Computed values

In the lab, unstrained PdCu3 (Pm-3m) shows a volume of 12.56 Å³/atom (diffraction). With r2SCAN, we obtain for L12 PdCu<sub>3</sub> (Pm-3m) ((111) plane strained biaxially by +1%) an average volume per atom of 13 A^3/atom.
When Mg2Ni (P6222) at ambient pressure is measured, the volume is 17.25 Å³/atom (diffraction). Calculations on hexagonal Mg2Ni (P6222) (at 20 GPa) with SevenNet-0 (machine-learned potential) yield an average volume per atom of 14 A^3/atom.
With PBEsol, we obtain for Ga<sub>3</sub>Al<sub>4</sub>P<sub>2</sub>As<sub>5</sub> (Cm) ((010) plane strained biaxially by -2%) a harmonic average of the effective mass of holes over crystal directions of 0.233 m_e, a strain energy of 8.993 meV per atom and a mean biaxial stress (tension positive) of -3.239 GPa.
With PBEsol, we obtain for IrNiCu<sub>4</sub>Ga<sub>4</sub> (P4mm) (uniaxial [001] strain of -1.5%) an average strain perpendicular to the loading direction of 0.737 %.